mBJ gives YSc2GaN4 (Cm, no. 8) a calculated lowest direct bandgap of 2.239 eV.
HSE06+D3 gives C4H5NO4S (P-1, no. 2) (+4.5% biaxial strain in the (001) plane, other dimensions held) a calculated lowest direct bandgap of 5.108 eV.
TASK gives Sn2H6Cl5SeTa (Cmc21, no. 36) a calculated lowest direct bandgap of 3.172 eV.
Experiment gives MnO2 (P42/mnm) a band gap of 0.26 eV (powder). MS2 gives β-MnO2 a calculated lowest direct bandgap of 0.498 eV.
When InBr (Cmcm) is measured, the smallest direct gap is 2.33 eV (2 K, polarised reflection). HSE predicts that InBr (Pm-3m, no. 221) has a calculated lowest direct bandgap of 1.624 eV and a hole effective mass (harmonic mean over directions) of 0.272 mₑ.
LDA predicts that HfSnPt2Se8 (P2/m, no. 10) (-0.75% biaxial strain in the (001) plane) has a calculated lowest direct bandgap of 0.760 eV.
HSE predicts that KLaZr2O6 (P4/mmm, no. 123) has a calculated lowest direct bandgap of 4.825 eV.
evGW0@PBEsol predicts that Ge2SnSiO8 (Pmmm, no. 47) (+2% uniaxial strain along [001]) has a calculated lowest direct bandgap of 3.910 eV.
HSEsol predicts that weberite-type La3NbO7 (Pnma, no. 62) has a calculated lowest direct bandgap of 4.542 eV.
DD-r2SCANH gives CsZnCdBO3Cl2 (R3) (at 1.5 GPa) a calculated lowest direct bandgap of 7.578 eV.
TPSSh predicts that C42H24N16O2 (P-1, no. 2) has a calculated lowest direct bandgap of 0.209 eV.
DD-RSH-CAM predicts that K4HClBr2 (P2/m, no. 10) has a calculated lowest direct bandgap of 6.962 eV.
HSE predicts that Cd3ZnTe4 (R3m, no. 160) has a calculated lowest direct bandgap of 1.545 eV.
HSE gives Bi3CuSiSe7 (P63, no. 173) a calculated lowest direct bandgap of 1.863 eV.
HSE gives Hg3ZnS3Te (Pm) a calculated lowest direct bandgap of 0.577 eV and a median energy of optical excitations of 5.018 eV.
When unstrained SrO (NaCl type, Fm-3m) is measured, the smallest direct gap is 5.79 eV (single crystal, 2 K, direct gap at X point). HSE gives B1 SrO (+2% biaxial strain in the (110) plane) a calculated lowest direct bandgap of 4.861 eV, a hole effective mass (harmonic mean over directions) of 0.920 mₑ, a strain energy Es of 8.241 meV/atom and an average in-plane stress (tensile positive) of 3.774 GPa.
DD-PBE0 predicts that C6H14N2 (P21/c, no. 14) (+0.75% biaxial strain in the (001) plane) has a calculated lowest direct bandgap of 7.914 eV.
HSE predicts that NaMg2AlSeS3 (Cm, no. 8) (-1% biaxial strain in the (010) plane) has a calculated lowest direct bandgap of 4.247 eV, a strain energy Es of 0.904 meV/atom and an average in-plane stress (tensile positive) of -0.549 GPa.
MGGAC gives zinc-blende SiGe (F-43m) (-1.2% uniaxial strain along [001]) a calculated lowest direct bandgap of 3.157 eV.
As measured, PbO (P4/nmm) has a smallest direct gap of 2.84 eV (300 K, optical absorption). B1WC predicts that PbO (Amm2, no. 38) has a calculated lowest direct bandgap of 2.701 eV.
DD-RSH-CAM predicts that Ag3TaSSe3 (R3m, no. 160) (+2% biaxial strain in the (11-20) plane) has a calculated lowest direct bandgap of 3.712 eV.
HSE gives RbAgSiCl6 (P312) a calculated lowest direct bandgap of 4.300 eV and a median energy of optical excitations of 10.99 eV.
vdW-DF2 gives Ca3GeO5 (P-43m, no. 215) (-1.5% biaxial strain in the (001) plane, other dimensions held) a calculated lowest direct bandgap of 2.451 eV.
rVV10 predicts that C14H4S12 (P-1) (at 4 GPa) has a calculated lowest direct bandgap of 0.678 eV.
HSE06+D3 predicts that AsOFCl2 (P21/c) (at 2 GPa) has a calculated lowest direct bandgap of 5.069 eV.
r²SCAN gives MgHg2S3 (Cc) a calculated lowest direct bandgap of 1.029 eV.
evGW0@r2SCAN predicts that Na3TaF8 (C2/c, no. 15) (-1% biaxial strain in the (100) plane) has a calculated lowest direct bandgap of 10.10 eV.
r2SCAN+D3(BJ) predicts that Si2H8N2 (P21/c, no. 14) has a calculated lowest direct bandgap of 3.220 eV.
GW (G₀W₀@r2SCAN) predicts that SbS2 (C2/m, no. 12) has a calculated lowest direct bandgap of 1.998 eV.
HSE gives In2Al6As7Sb (P3m1, no. 156) a calculated lowest direct bandgap of 0.277 eV.
HLE16 gives LiCuZnHfS4 (P222) (+1% uniaxial strain along [010]) a calculated lowest direct bandgap of 2.021 eV.
When ZnTe (cubic, F-43m) is measured, the band gap is 2.28 eV (300 K, direct). When ZnTe (phase not stated) is measured, the hole mass is 0.6 m_e (300 K, zincblende and wurtzite not distinguished). HSE12s predicts that ZnTe (R-3m, no. 166) has a calculated lowest direct bandgap of 1.710 eV and a hole effective mass (harmonic mean over directions) of 0.327 mₑ.